Calculated properties

DFT-PBEsol run on YSc2Pd4In (R-3m), Gd substituting for Y, 1 in 4 finished: lattice constant a = 4.681 Å, lattice constant c = 22.93 Å, mean distance from the doped site to its 8 nearest neighbours = 2.880 Å, change in volume per atom = 0.191 %
DFT-r2SCAN run on ordered HfAl0.5Ga2.5 (Cmmm) finished: volume = 16.7 Å³ per atom
DFT-HSE06 run on InAl2AsSb2(0 1 0) surface (Imm2), 12.9 Å thin film finished: ionization energy = 5.31 eV
DFT-PBEsol run on Hf3N4(10-11) surface (R-3m), 14.6 Å thin film finished: surface energy = 1.18 J/m²
DFT-PBEsol run on YAlNb2O8 (C2) finished: bulk modulus = 202 GPa
DFT-HSE06 run on HfPdSi(0 1 0) surface (P2_1/m), 3.9 Å thin film finished: ionization energy = 4.73 eV
r2SCAN+SOC run on Ta2MoGa (P4/mmm) finished: density of states within about 0.2 eV of the Fermi level = 0.570 states/eV per atom, mean Fermi velocity = 3.598 10⁵ m/s
DFT-PBEsol run on La4YGa5 (P4/mmm), (110) surface, 10.3 Å film finished: work function = 2.93 eV
DFT-r2SCAN run on HfZrO4 (I41md), neutral Hf vacancy, 48-atom cell (remark: doubtful: the result may have an error that comes from the set-up or the analysis) finished: mean outward shift of the defect site's first shell of neighbours = 0.037 Å
TM run on WIr2Al8(0 0 1) surface (Immm), 16.5 Å thin film (remark: doubtful: it includes the strain energy of another functional's geometry) finished: surface energy = 2.26 J/m²
BLYP run on BaMg6Al2 (P4/mmm), Sn replacing Mg (12-fold site), substituted fraction x = 1/48 finished: density of states within about 0.4 eV of the Fermi level = 0.434 states/eV per atom
DFT-r2SCAN run on ordered Zr0.25Ti0.75Pd3 (P4/mmm), neutral Ti vacancy (site 1 of 2), supercell size: 32 atoms finished: density of states within about 0.4 eV of the Fermi level = 0.398 states/eV per atom
LDA+U run on Na2NiPbO4 (P2/m), F replacing O (next to 3 Na, 2 Ni and 1 Pb), 6.25% F doping (remark: doubtful: the moment doesn't fit the electron count, so bands are partly filled on this k-mesh) finished: net spin moment of the cell = 8.483 μB, largest spin moment on one atom = 1.688 μB
DFT (LDA) run on ordered Mg0.2Cd0.8O(0 0 1) surface (I4/mmm), 11.5 Å thin film finished: calculated band gap = 0.00 eV
DFT-HSE06 run on Rb2Te5 (C2/m), (110) surface, 13.5 Å film finished: surface energy = 0.10 J/m²
DFT-r2SCAN run on ScTiIr, (001) surface slab, around 8 Å in thickness, indices relative to the ordered structure's axes finished: density of states within about 0.2 eV of the Fermi level = 1.035 states/eV per atom
DFT-r2SCAN run on SrHN (Cmcm), (001) surface, 8.1 Å film finished: electron affinity = 1.16 eV
DFT-PBEsol run on damiaoite (PtIn2), Mo replacing Pt, substituted fraction x = 1/8 (remark: doubtful) finished: density of states within about 0.4 eV of the Fermi level = 0.426 states/eV per atom
DFT-r2SCAN run on WGeAs (C2/m) finished: lattice constant a = 9.226 Å, lattice constant b = 3.301 Å, lattice constant c = 7.685 Å, density = 10.87 g/cm³, mean distance to the nearest neighbour = 2.556 Å, β of the conventional cell = 120.1 °
DD-r2SCANH run on SeO2 (P2_12_12_1) finished: calculated widest gap near the Fermi level = 5.931 eV, calculated gap between filled and empty levels = 5.931 eV
DFT-PBEsol run on TiRh8, (110) surface slab, slab thickness ca. 11 Å, Miller indices {100} in the underlying cubic lattice, Ru substitution at the outermost Rh positions finished: work function = 4.95 eV
DFT-HSE06 run on monoclinic Cu2SiS3 (Cc), Sb substituting for Si, 1 in 6 finished: calculated widest gap near the Fermi level = 1.987 eV, calculated gap between filled and empty levels = 0.000 eV; vs lab value: undoped Cu2SiS3 (Cc): band gap = 2.56 eV (powder)
PBEsol+DMFT run on KLiMnCl6(11-20) surface (P312), 6.2 Å thin film finished: largest lasting moment of a d shell in the paramagnet = 4.027 μB, largest instantaneous moment of a d shell = 4.129 μB
DFT-PBEsol run on Cd2Zn3S2Se3(1 0 0) surface (Imm2), 6.0 Å thin film finished: surface energy = 0.43 J/m²